Q: What does DD-RSH-CAM give for ordered CsBeBr<sub>2.5</sub>Cl<sub>0.5</sub> [Cm, No. 8]?
A: The theoretical VBM–CBM gap is 7.7 eV.

Q: What does WC give for Sr<sub>2</sub>GeO<sub>4</sub> [P2<sub>1</sub>/m, No. 11] (at p = 4 GPa)?
A: The theoretical VBM–CBM gap is 3.8 eV.

Q: What does HSE06+D3(BJ) give for ZnBr<sub>2</sub> [P4<sub>2</sub>/nmc, No. 137]?
A: The theoretical VBM–CBM gap is 4.3 eV.

Q: What does DD-RSH-CAM give for TaKO<sub>3</sub> [Pm-3m, No. 221]?
A: The theoretical VBM–CBM gap is 4.5 eV.
Experimentally, it has a band gap of 3.6 eV (perovskite).

Q: What does HSE03 give for InHfTaC [P-6m2, No. 187] (at the lattice parameters of TaNbInC)?
A: The theoretical VBM–CBM gap is 0.0 eV.

Task: estimate the GW (G0W0@r2SCAN) result for antifluorite K<sub>2</sub>O [Fm-3m, No. 225].
Answer: theoretical VBM–CBM gap 3.2 eV

Q: What does HSE06 give for ordered Si<sub>0.5</sub>Sn<sub>0.25</sub>Ge<sub>0.25</sub> [Cc, No. 9] (+2% [001] uniaxial strain)?
A: The theoretical VBM–CBM gap is 1.0 eV.

Q: What does r2SCANh give for In2SnTeO8 [Cmmm] (at 6 GPa)?
A: The theoretical VBM–CBM gap is 2.7 eV.

Q: What does r2SCAN give for wurtzite AlN [P6<sub>3</sub>mc, No. 186] (-2.4% isotropic strain within the (10-10) plane)?
A: The theoretical VBM–CBM gap is 5.1 eV.
As measured, unstrained AlN (2H, P63mc) has a band gap of 6.2 eV (300 K).

Task: estimate the AM05 result for AuNiCa [Imma, No. 74].
Answer: theoretical VBM–CBM gap 0.0 eV

Task: estimate the r2SCAN-L result for hcp K [P63/mmc].
Answer: theoretical VBM–CBM gap 0.0 eV
Experiment gives K (Im-3m) a band gap of 0 eV (a metal, no gap).

Q: What does DD-r2SCANH give for rhombohedral Al4C3 [R-3m] (+2% biaxial strain in the (10-10) plane, other dimensions held)?
A: The theoretical VBM–CBM gap is 2.2 eV.
Experimentally, unstrained Al4C3 (R-3m) has a band gap of 2.3 eV (single crystal, optical absorption).

Q: What does DD-RSH-CAM give for Zn<sub>2</sub>CdTe<sub>3</sub> [Cc, No. 9] (+1.5% isotropic strain within the (001) plane)?
A: The theoretical VBM–CBM gap is 2.1 eV.

Task: estimate the r2SCAN result for Cu<sub>4</sub>Ni [I4/m, No. 87] (at the lattice parameters of PdCu<sub>4</sub>).
Answer: theoretical VBM–CBM gap 0.0 eV
In the lab, unstrained Cu0.8Ni0.2 (alloy) shows a band gap of 0 eV (metallic, no gap).

Task: estimate the DD-RSH-CAM result for ordered In<sub>0.2</sub>Ga<sub>0.2</sub>Al<sub>0.6</sub>Sb [R3m, No. 160].
Answer: theoretical VBM–CBM gap 0.8 eV

Task: estimate the DD-RSH-CAM result for TeAsI [P3m1, No. 156].
Answer: theoretical VBM–CBM gap 1.3 eV

Q: What does HSE06 give for ordered Hf<sub>0.5</sub>Ti<sub>0.5</sub>IrAuGa [P-4m2, No. 115]?
A: The theoretical VBM–CBM gap is 0.0 eV.

Q: What does PBEsol give for Ca5P8 [C2/m]?
A: The theoretical VBM–CBM gap is 1.0 eV.

Q: What does HSE06 give for Zn<sub>2</sub>AuMgSe<sub>4</sub> [I-42m, No. 121] (-1.2% isotropic strain within the (001) plane)?
A: The theoretical VBM–CBM gap is 0.0 eV.

Q: What does MS-B86bl give for AgPt<sub>2</sub>Pd<sub>2</sub>La [Imm2, No. 44] (at the lattice parameters of SrPd<sub>2</sub>Pt<sub>2</sub>Ag)?
A: The theoretical VBM–CBM gap is 0.0 eV.

Task: estimate the BEEF-vdW result for ordered AlP<sub>0.8</sub>Sb<sub>0.2</sub> [I-4, No. 82].
Answer: theoretical VBM–CBM gap 1.6 eV

Task: estimate the HSE06 result for ordered Cd<sub>0.25</sub>Mg<sub>0.75</sub>O [R3m, No. 160].
Answer: theoretical VBM–CBM gap 2.6 eV

Q: What does r2SCAN+D3(BJ) give for LiC<sub>2</sub>N<sub>3</sub> [Cmcm, No. 63]?
A: The theoretical VBM–CBM gap is 4.4 eV.

Q: What does HSE06 give for zincblende PbS?
A: The theoretical VBM–CBM gap is 1.3 eV.
As measured, PbS (phase not stated) has a band gap of 0.41 eV (bulk crystal).